Calculated properties

According to HSE06, orthorhombic Cs2SnBrCl3I2 (Fmm2, No. 42) (+2% biaxial strain in the (100) plane) has a computed smallest direct gap of 1.882 eV. At the PBEsol level, tetragonal HfTa2N (P4/nmm, No. 129) (at 4 GPa) shows a volume of 14.6 Å³/atom. According to optPBE-vdW, Ga3AlAs2Sb2 (P3m1) has a bulk modulus of 51 GPa. At the HSE06 level, KGdTe2 (R-3m) (+0.8% uniaxial strain along [0001]) shows a magnetic moment of 1.75 μB/atom. According to PBEsol, ZrTaTi2Ge2 (P4mm) (remark: without LO-TO splitting) has a highest zone-center phonon of 356 cm-1. At the PBEsol+SOC level, cubic IrAuIn2 (Fm-3m, No. 225) shows a formation energy of 0.02 eV/atom. At the r2SCAN+D3(BJ)-ATM level, monoclinic Li2SrBr4 (C2/m, No. 12) shows a formation energy of -2.16 eV/atom. At the r2SCAN+rVV10 level, LiBa2CuO4 (P4/mmm) (remark: doubtful) shows an electron effective mass of 1.33 m_e. According to HSE06, tetragonal Sr2HfSe4 (I4/mmm, No. 139) (on the lattice of Ba2HfSe4) has a computed smallest direct gap of 1.435 eV. At the MACE-MPA-0 (machine-learned potential) level, monoclinic Sr2N2Cl (C2/c, No. 15) shows a formation energy of -1.25 eV/atom. At the PET-OMat-S (machine-learned potential) level, Rb2PtSe2 (Immm) (+3.6% biaxial strain in the (100) plane, other dimensions held) (remark: without LO-TO splitting) shows a highest zone-center phonon of 197 cm-1. According to r2SCAN, AlGa3S4 (C2) has a volume of 21.1 Å³/atom. At the DD-r2SCANH level, tetragonal TiSi3C4 (P-4m2, No. 115) (at 4 GPa) shows a computed band gap of 1.90 eV. According to HSE06, hexagonal silicon(IV) oxide (SiO2) (P6322, No. 182) (+1.6% uniaxial strain along [0001]) (remark: without LO-TO splitting) has a highest zone-center phonon of 1233 cm-1. Experiment gives unstrained SiO2 (P42/mnm) a highest zone-centre phonon of 966.2 cm⁻¹ (Raman). At the PBEsol level, tetragonal ordered Sn0.25Ge0.75Se2 (P-4, No. 81) shows a long-wavelength refractive index (mean over directions) of 2.859. At the PBEsol level, cubic Fr2PdH6 (Fm-3m, No. 225) (at 1 GPa) shows a computed smallest direct gap of 3.244 eV. According to vdW-DF-cx, Hf2N (Pnnm) has a computed band gap of 0.00 eV. According to rVV10, rhombohedral CaCdAsCl (R-3m, No. 166) (on the lattice of CaZnAsCl) (remark: without LO-TO splitting) has a highest zone-center phonon of 264 cm-1. According to LDA (VWN), tetragonal YNiP2 (I-4m2, No. 119) has a density of states within about 0.2 eV of the Fermi level of 0.315 states/eV per atom and a mean Fermi velocity of 6.034 10⁵ m/s. At the HISS level, rhombohedral LaH2I (R-3m, No. 166) (+4.5% shear strain between [11-20] and [1-100]) shows a computed smallest direct gap of 3.659 eV. At the PBEsol level, phenacite-type trigermanium tetranitride (at 15 GPa) shows a lowest optical phonon at the zone centre (negative if imaginary) of 48.83 cm⁻¹, a mean electronic relative permittivity of 4.933, a long-wavelength refractive index (mean over directions) of 2.221 and a birefringence (extraordinary less ordinary index) of 0.029. When Ge3N4 (Fd-3m) at ambient pressure is measured, the refractive index is 2.4 (Brillouin scattering combined with laser ultrasonics). At the PBEsol+DMFT level, orthorhombic Zr2TiCo6Sn3 (Immm, No. 71) shows a computed band gap of 0.00 eV. At the r2SCAN level, tetragonal Ni5InP (P4/mmm, No. 123) shows a lattice constant a of 3.652 Å, a lattice constant c of 6.366 Å, a density of 8.589 g/cm³ and a mean distance to the nearest neighbour of 2.327 Å. At the r2SCAN+SOC level, Zn3Al (Cmmm) shows a volume of 14.9 Å³/atom.